Compound	Symmetry	Case	Functional	Remark	Result	experiment
In4N2PAs	No. 1	O_{N} (site 1 of 2), 1 in every 8 substituted	r2SCAN	-	density of states within about 0.4 eV of the Fermi energy 0.094 states/eV per atom	-
FeCo2	C2/m	-	PBEsol+SOC	-	density of states within about 0.2 eV of the Fermi energy 0.930 states/eV per atom; maximum local spin moment 2.594 μ_B; maximum absolute m_orb over all atomic sites 0.072 μ_B	-
Pt2Cu	No. 62	-	v2-sregTM	-	calculated band-gap energy 0.0 eV	-
zircon-type ScVO4	I41/amd	(110) surface, 7.2 Å film	GW (G0W0 from PBE)	-	calculated minimum direct band gap 5.250 eV	bulk ScVO4 (I41/amd): optical gap = 3.49 eV (77 K, lowest band of the luminescence excitation spectrum)
Bi3SbP4S4	No. 1	-	evGW@r2SCAN	-	calculated band-gap energy 1.6 eV	-
V3C	No. 62	(010) facet, 16.4 Å thin film	HSE06	-	work function Φ 4.0 eV	-
YScGe2	Pmc21	(010) surface, 16.7 Å film	r2SCAN	-	density of states within about 0.2 eV of the Fermi energy 0.587 states/eV per atom	-
ScCrO4	I41/amd	-	PBEsol	-	K_0 159 GPa	-
Ti3MnO8	No. 8	-	LDA	-	maximum local spin moment 2.776 μ_B	-
BaCu2P4	No. 70	As_{P}, 1 in every 24 substituted	SevenNet-l3i5 (machine-learned potential)	-	substitution energy 0.2 eV	-
La3YPtCu3	No. 25	-	r2SCAN	-	formation energy from the elements -0.5 eV/atom	-
Y6RhIn2	No. 189	neutral In_{i}, 27 atoms per supercell	HSE06	-	density of states within about 0.4 eV of the Fermi energy 0.797 states/eV per atom	-
La2AuSb4	No. 115	Sn_{Sb} (site 2 of 3), Sn doping level: 12.5%	HSE06	doubtful	density of states within about 0.4 eV of the Fermi energy 0.344 states/eV per atom	-
ScZr2Zn6	No. 191	(10-10) facet, 6.4 Å thin film	vdW-DF2	doubtful: it includes the strain energy of another functional's geometry	specific surface energy 1.1 J m⁻²	-
Y2ScN3	No. 71	(010) facet, 7.1 Å thin film	HSE06	-	calculated band-gap energy 1.2 eV	-
WPd3Cu2	P4/mmm	-	MACE-MPA-0 (machine-learned potential)	-	elastic constant C44 109.8 GPa; polycrystalline Poisson's ratio ν (Hill average) 0.314; longitudinal wave speed c_L in a polycrystal 4.624 km s⁻¹; polycrystalline shear wave velocity 2.407 km s⁻¹; elastic Debye temperature θ_D 330.3 K	-